First-principles data

formula & symmetry & system & measured & functional & remark & result \\
\hline
Cs2CaCd2S4 & C2/m & (010) surface, 4.2 Å film & - & MS1 & - & VBM depth below vacuum 4.5 eV \\
monoclinic Hf$_{2}$NbVN$_{4}$ & No. 8 & neutral vanadium vacancy, simulation box of 32 atoms & - & DFT (PBEsol) & - & N(E) within ~0.4 eV of E$_{F}$ 0.287 states/eV per atom \\
hexagonal Sc$_{6}$IrSb$_{2}$ & No. 189 & - & - & r2SCAN meta-GGA & - & unit cell dimension a 7.677 Å; c 3.941 Å; density ρ 5.823 g cm⁻³; average nearest-neighbour interatomic distance 2.855 Å; smallest interatomic separation 2.695 Å \\
orthorhombic Ga$_{4}$NPAs$_{2}$ & No. 38 & Te at the As position, on 1 of 8 sublattice sites & - & DFT (PBEsol) & - & N(E) within ~0.4 eV of E$_{F}$ 0.088 states/eV per atom \\
orthorhombic GeSiO$_{4}$ & No. 65 & - & - & r2SCAN meta-GGA & - & computed width of the largest electronic gap close to E$_{F}$ 4.059 eV; computed gap between the highest occupied and lowest unoccupied levels 4.059 eV \\
NbVMo3 & Cmcm & (001) surface, 8.8 Å film & - & PET-OMAD-S (machine-learned potential) & - & specific surface energy 2.8 J/m2 \\
Mg3N2 & Ia-3 & Cd substituting for Mg, 1 in 24 & undoped Mg3N2 (Ia-3): band gap 2.8 eV & DFT (PBEsol) & - & computed width of the largest electronic gap close to E$_{F}$ 1.361 eV; computed gap between the highest occupied and lowest unoccupied levels 1.361 eV \\
orthorhombic TiCu$_{2}$(010) slab & No. 63 & 9.0 Å thick film & - & HSEsol & - & computed band gap 0.0 eV \\
tetragonal RuNi$_{4}$Ga$_{5}$(110) slab & No. 123 & 6.2 Å thick film & - & r2SCAN-L & doubtful: it includes the strain energy of another functional's geometry & specific surface energy 1.1 J/m2 \\
Nb6Mn5Ru & Immm & (001) surface, 12.9 Å film & - & r2SCAN meta-GGA & - & specific surface energy 2.9 J/m2 \\
GaAlO3 & Cm & Pb substituting for Ga (site 2 of 3), 1 in 9 & - & HSE06 hybrid DFT & - & substitutional energy 4.1 eV \\
orthorhombic Ag$_{2}$CdGeS$_{4}$ & No. 31 & Bi at the Ge position, on 1 of 4 sublattice sites & - & HSE06 hybrid DFT & - & substitutional energy 1.8 eV \\
triclinic B$_{4}$Te$_{3}$SeS$_{4}$ & No. 1 & - & - & PET-MAD-S 1.6+D3(BJ) (machine-learned potential) & - & incompressibility 13 GPa \\
orthorhombic Ta$_{12}$Ag$_{2}$Ir$_{13}$ & No. 42 & middle one of the dopant pairs & - & r2SCAN meta-GGA & - & N(E) within ~0.4 eV of E$_{F}$ 0.690 states/eV per atom \\
tetragonal Pd$_{12}$GaSb$_{3}$ & No. 123 & - & - & r2SCAN meta-GGA & - & unit cell dimension a 4.000 Å; c 15.85 Å \\
rhombohedral Na$_{2}$Li$_{2}$PbSb$_{2}$(10-11) slab & No. 166 & 8.4 Å thick film & - & MS2 & - & computed lowest direct band-gap energy E$_{dir}$ 0.618 eV \\